Within PBEsol, Pd₃PtIn₄ [Pm, #6] (remark: without LO-TO splitting) is found to have a highest optical phonon frequency at Γ of 191 cm-1. Pd₄AuSn [C2/m, #12] (+1.5% uniaxial deformation along [001]) was studied in r2SCAN, where its cell volume per atom equals 16.1 Å3/atom. Pt2CuAl2 [P3m1] was studied in r2SCAN+rVV10, where its ΔH_f equals -0.69 eV/atom. Within optB86b-vdW, MgLa₂HfO₆ [R3̄, #148] (remark: doubtful: it includes the strain energy of another functional's geometry) is found to have a ΔH_f of -3.62 eV/atom. Within r2SCAN, Ga4AlSb4As [I-4m2] (remark: doubtful) is found to have a min. optical phonon freq. at Γ (imag. as negative) of 48.62 cm-1. ZnGePAs [R3m] (at 4 GPa) was studied in r2SCAN, where its electronic DOS in a window of about ±0.2 eV centered on the Fermi energy equals 0.040 states/eV per atom. Within r2SCAN-L, V2GeO [R3m] is found to have an electronic DOS in a window of about ±0.2 eV centered on the Fermi energy of 1.007 states/eV per atom and a mean Fermi speed of 1.679 10⁵ m/s. Cd₂SnZn₂Te₅ [Imm2, #44] was studied in PBEsol, where its CBM effective mass equals 0.23 mₑ. NbNi₂ [Fmmm, #69] was studied in r2SCAN, where its cell parameter a equals 4.467 Å, its unit-cell parameter b equals 4.468 Å, its cell length c equals 7.812 Å, its crystal density equals 8.960 g/cm^3, its ⟨d_NN⟩ equals 2.583 Å and its average bond length from Nb to its 10 closest atoms equals 2.590 Å. CaLaCuGa [F4̄3m, #216] was studied in PET-MAD-S 1.6 (machine-learned potential), where its ΔH_f equals -0.35 eV/atom. Within HSE06, Cu3Ge [Pm-3m] is found to have an electronic DOS in a window of about ±0.2 eV centered on the Fermi energy of 0.234 states/eV per atom and a mean Fermi speed of 13.12 10⁵ m/s. Na₃EuBi₂S₆ [C2/m, #12] was studied in PET-OMat-S (machine-learned potential), where its ΔH_f equals -1.03 eV/atom. Hg₂Zn₃S₂Te₃ [R3m, #160] was studied in r2SCAN, where its cell volume per atom equals 27.5 Å3/atom. MgZn₃Se₃Te [Amm2, #38] was studied in r2SCAN, where its maximum first-shell bond length around magnesium equals 2.599 Å. Mo3Rh [Immm] was studied in MACE-MPA-0 (machine-learned potential) (remark: without LO-TO splitting), where its highest optical phonon frequency at Γ equals 169 cm-1. Within r2SCAN, scheelite strontium tungstate (-1.6% uniaxial deformation along [110]) (remark: without LO-TO splitting) is found to have a highest optical phonon frequency at Γ of 935 cm-1. Experiment gives unstrained SrWO4 (I41/a) a highest zone-centre phonon of 921 cm⁻¹ (room-temperature Raman scattering). zinc silicate [I4̄2d, #122] (P = 3 GPa) was studied in HSE06, where its calculated energy band gap equals 4.85 eV. Experimentally, Zn2SiO4 (willemite, R-3) at ambient pressure has a band gap of 5.4 eV. MgHg₃ZnTe₅ [R3m, #160] (-1.2% uniaxial deformation along [112̄0]) was studied in PBEsol, where its min. optical phonon freq. at Γ (imag. as negative) equals 16.68 cm-1. Ca₆PtO₈ [Fm3̄m, #225] was studied in PET-OMat-S (machine-learned potential), where its min. optical phonon freq. at Γ (imag. as negative) equals 135.3 cm-1, its isotropic average of the lattice thermal conductivity tensor at room temperature equals 9.755 W/(m K) and its isotopically pure lattice thermal conductivity κ_pure at room temperature, averaged over x, y and z equals 9.860 W/(m K). Within PET-OMat-S (machine-learned potential), delta-AuSn [P6₃/mmc, #194] ((0001) plane strained biaxially by +1.2%) (remark: without LO-TO splitting) is found to have a highest optical phonon frequency at Γ of 160 cm-1. Within PET-OMat-S (machine-learned potential), InAlO₃ [R3̄, #148] is found to have a cell volume per atom of 10.9 Å3/atom. AlHfTaO₆ [P4₂nm, #102] was studied in r2SCAN, where its directional harmonic mean hole mass ⟨1/m_h*⟩⁻¹ equals 1.966 mₑ. Within BEEF-vdW, Al2In2PAsSb2 [Cm] is found to have a cell volume per atom of 29.2 Å3/atom. Within WC, InGa₃N₃As [P3m1, #156] (remark: doubtful: it includes the strain energy of another functional's geometry) is found to have a ΔH_f of -0.11 eV/atom.